Calculations on La4Si2O8NF [P21] with an estimate of Ce³⁺'s light (r2SCAN+U ΔSCF and a learned potential's force constants, scaled to measurement) yield an estimated photon energy of 5d → 4f emission from trivalent cerium of 2.48 eV.
With an estimate of Ce³⁺'s light (PBEsol ΔSCF and a learned potential's force constants, scaled to measurement), we obtain for NaBa<sub>3</sub>CaB<sub>3</sub>N<sub>6</sub> [R-3m] an estimated photon energy of 5d → 4f emission from trivalent cerium of 2.01 eV.
Calculations on Li8Sr3Ca3Si4N12 [P1] with an estimate of Ce³⁺'s light (PBEsol ΔSCF and a learned potential's force constants, scaled to measurement) yield an estimated photon energy of 5d → 4f emission from trivalent cerium of 1.38 eV.
With an estimate of Ce³⁺'s light (PBEsol ΔSCF and a learned potential's force constants, scaled to measurement), we obtain for SrCaSiO<sub>4</sub> (strontium calcium orthosilicate) [Pnma] an estimated photon energy of 5d → 4f emission from trivalent cerium of 2.75 eV.
Calculations on Li2Sr2GaAlN4 [P-1] with an estimate of Ce³⁺'s light (r2SCAN+U ΔSCF and a learned potential's force constants, scaled to measurement) yield an estimated photon energy of 5d → 4f emission from trivalent cerium of 1.54 eV.
Calculations on Rb2Y3BO4N2 [R-3m] with an estimate of Ce³⁺'s light (PBEsol ΔSCF and a learned potential's force constants, scaled to measurement) yield an estimated photon energy of 5d → 4f emission from trivalent cerium of 2.07 eV.
With an estimate of Ce³⁺'s light (r2SCAN+U ΔSCF and a learned potential's force constants, scaled to measurement), we obtain for BaInI<sub>3</sub> [Pnma] an estimated photon energy of 5d → 4f emission from trivalent cerium of 3.01 eV.
With an estimate of Ce³⁺'s light (PBEsol ΔSCF and a learned potential's force constants, scaled to measurement), we obtain for SrLaAlGeN<sub>4</sub> [I-4] (site: Sr) an estimated photon energy of 5d → 4f emission from trivalent cerium of 1.79 eV.